Simulation summary

rSCAN run on hexagonal CeLaBr6 (space group P-6) finished: magnetic moment = 0.12 μB/atom
r²SCAN run on NbS2 (niobium disulfide), two-dimensional structure, two layers, parallel, S over a deeper S finished: E_vac − EF = 5.50 eV
LDA run on Ga2SeS, two-dimensional structure, two layers, turned 180°, S over a hollow (remark: doubtful) finished: E_vac − E_VBM = 5.44 eV
PBE+D3(BJ) run on VS2, sheet, two layers, parallel, S over V finished: E_vac − EF = 5.96 eV
LDA run on GaInS2, two-dimensional structure, two layers, turned 180°, S over a hollow (remark: doubtful) finished: electron affinity = 4.64 eV
LDA run on hexagonal KGeSb (space group P63mc) (remark: doubtful: the gap is so narrow that the bands may be inverted) finished: harmonic mean of the directional hole effective masses = 0.206 mₑ
HSEsol run on ScInSTe2, two-dimensional structure, two layers, parallel, S over Te (remark: doubtful) finished: E_vac − E_VBM = 4.95 eV
HSE06@PBE run on InTe, sheet, two layers, turned 180°, Te over a hollow finished: calculated band-gap energy = 1.44 eV
PBE run on BaCdBiF (space group P4/nmm) finished: enthalpy of formation = -1.74 eV per atom
B3LYP run on cubic perovskite strontium titanate finished: calculated band-gap energy = 3.59 eV; vs expt.: band gap = 3.2 eV (bulk)
AM05 run on PdAu (space group P-6m2) finished: electronic density of states near the Fermi level (within about 0.4 eV) = 0.635 states/eV per atom
PBE run on CuAu-ordered Ga2SbAs (space group P-4m2), 1 + 1 superlattice (remark: doubtful: the k-mesh, or the interpolation on it, may be too coarse) finished: G_Hill = 30.76 GPa, VRH-averaged elastic modulus E = 76.92 GPa, Poisson's ratio (Hill) = 0.250, hardness (Vickers, empirical estimate) = 4.645 GPa, polycrystalline longitudinal sound velocity = 4.212 km s⁻¹, polycrystalline shear wave velocity = 2.431 km s⁻¹
PBEsol run on orthorhombic Al2In2SbAsP2 (space group Pmm2), 1 + 1 superlattice finished: effective mass of electrons = 0.09 mₑ
r²SCAN run on tetragonal Al2SbAs (space group P-4m2), 1 + 1 superlattice finished: V/N = 26.1 Å3/atom
PBEsol run on orthorhombic Bi2Nb3TaP2 (space group Pmm2) finished: D_calc = 10.27 g cm⁻³, nearest-neighbor distance averaged over all atoms = 2.640 Å, a = 3.483 Å, unit cell dimension b = 3.514 Å, c = 12.41 Å, avg. distance from Bi to its 6 NNs = 2.811 Å
MS2 run on tetragonal BiLa2O2 (space group I4/mmm) (remark: doubtful) finished: electronic density of states near the Fermi level (within about 0.4 eV) = 0.158 states/eV per atom
PBE run on tetragonal RuTiSrBaO6 (space group P4mm), 1 + 1 superlattice (remark: doubtful: the k-mesh, or the interpolation on it, may be too coarse) finished: magnetic moment = 0.03 μB/atom
PBEsol run on orthorhombic PtSi (space group Pnma) finished: a = 5.580 Å, unit cell dimension b = 3.603 Å, c = 5.925 Å, D_calc = 12.44 g cm⁻³, nearest-neighbor distance averaged over all atoms = 2.423 Å, avg. distance from Pt to its 10 NNs = 2.666 Å; vs expt.: a = 5.577 Å (diffraction, on the paper's own axes), density = 12.4 g/cm³ (orthorhombic, 298 K)
r2SCAN+D3(BJ) run on InS (indium monosulfide), two-dimensional structure, two layers, turned 180°, S over a hollow finished: electron affinity = 4.63 eV
GFN1-xTB (tight binding) run on monoclinic Mo4S4Se3Te (space group Pm) (remark: doubtful: it relaxed to a cell whose proportions differ from the given one's by over 8%) finished: effective mass of electrons = 0.92 mₑ
PBE+D3 run on rhombohedral Li2NaKCl2I2 (space group R3m), 2 + 2 superlattice finished: enthalpy of formation = -1.80 eV per atom
r²SCAN run on α-scandium finished: electronic density of states near the Fermi level (within about 0.4 eV) = 1.663 states/eV per atom
PBEsol run on tetragonal TiNbSr2O6 (space group P4/mmm) finished: a = 3.963 Å, c = 7.916 Å, D_calc = 5.502 g cm⁻³, nearest-neighbor distance averaged over all atoms = 2.124 Å, avg. distance from Sr to its 12 NNs = 2.803 Å
PBEsol run on Sc2AlGaN4 (space group P3m1), 3 + 3 superlattice finished: V/N = 12.5 Å3/atom
PBE run on fcc lead finished: intraband plasma frequency ωp (isotropic average) = 8.896 eV, ρ × λ (directional average) = 8.537 10⁻¹⁶ Ω m²; vs expt.: plasma energy = 7.36 eV (Drude fit by eye to infrared optical constants)
PBE run on monoclinic Nb2Ti5Hf5 (space group Pm), 1 + 1 superlattice finished: enthalpy of formation = 0.07 eV per atom
PBE run on orthorhombic RhPd (space group Pmmm), 3 + 3 superlattice finished: V/N = 14.7 Å3/atom
LDA run on monoclinic PdNiCo2GeSi3 (space group Pm), 1 + 1 superlattice finished: electronic density of states near the Fermi level (within about 0.4 eV) = 0.334 states/eV per atom
HSE03 run on CdCl2 (cadmium chloride), two-dimensional structure, two layers, turned 180°, Cl over Cl finished: calculated lowest direct bandgap = 4.979 eV
PBE run on tetragonal Zn2NiGaSb2 (space group P-4m2), 1 + 1 superlattice finished: electronic density of states near the Fermi level (within about 0.4 eV) = 0.395 states/eV per atom
PET-MAD-S 1.6 (machine-learned potential) run on Ca2TeSe (space group P4/mmm), 1 + 1 superlattice finished: V/N = 29.4 Å3/atom
PBE run on FeNi2 (space group P-6m2) finished: magnetic moment = 1.27 μB/atom; vs expt.: FeNi2 (alloy, Fm-3m): saturation moment per atom = 1.444 μB (2 K, SQUID)